Simulation summary

## TaCd₃ (Pm-3m), +1% biaxial strain in the (001) plane
GGA-PBEsol results
average volume per atom: 18.9 Å³ per atom

## CoZnTe2 (P-3m1), +1.5% uniaxial strain along [11-20]
AM05 results
average volume per atom: 19.6 Å³ per atom

## Cs2LiVO4 (Cmc21)
GGA-PBEsol results
average volume per atom: 18.5 Å³ per atom
experiment: volume 19.02 Å³/atom (diffraction)

## NdNiO3 (Pm-3m)
GGA-PBEsol results
remark: not the ground state
average volume per atom: 10.4 Å³ per atom
experiment: NdNiO3 (Pnma): volume 11.03 Å³/atom (diffraction)

## alpha-quartz GeO2 (P3121)
rigid-ion Morse (force field) results
average volume per atom: 16.6 Å³ per atom
experiment: volume 13.53 Å³/atom (diffraction)

## Pb₆SSe₂Te₃ (C2/m)
GFN1-xTB (tight binding) results
average volume per atom: 27.4 Å³ per atom

## Sr₂RuTaO₆ (P4/mmm), +1.5% uniaxial strain along [110]
SevenNet-l3i5 (machine-learned potential) results
average volume per atom: 13.2 Å³ per atom

## ordered CdS₀.₅Se₀.₅ (R3m)
LDA results
average volume per atom: 25.9 Å³ per atom

## SrMnPbBi (I4/mmm)
GGA-PBEsol results
remark: not the ground state
average volume per atom: 28.5 Å³ per atom

## hexagonal cesium magnesium trichloride
PBEsol+D3(BJ) results
average volume per atom: 25.8 Å³ per atom

## RuNbO4 (Cmmm)
MACE-MPA-0 (machine-learned potential) results
average volume per atom: 11.7 Å³ per atom

## NbCd (Pmma), +0.5% biaxial strain in the (001) plane
CHGNet 0.3.0 (machine-learned potential) results
average volume per atom: 19.4 Å³ per atom

## CoPtPdNi (Pm), +0.5% biaxial strain in the (001) plane
GGA-PBEsol results
average volume per atom: 12.8 Å³ per atom

## Cu4InGa3O8 (P-3m1)
GGA-PBEsol results
average volume per atom: 11.6 Å³ per atom

## HT-clinoenstatite magnesium metasilicate, -0.5% biaxial strain in the (010) plane
PET-OMat-S (machine-learned potential) results
average volume per atom: 10.4 Å³ per atom
experiment: unstrained MgSiO3 (Pbca): volume 10.40 Å³/atom (diffraction)

## cubic antiperovskite Ba₃NAs
LDA results
average volume per atom: 30.1 Å³ per atom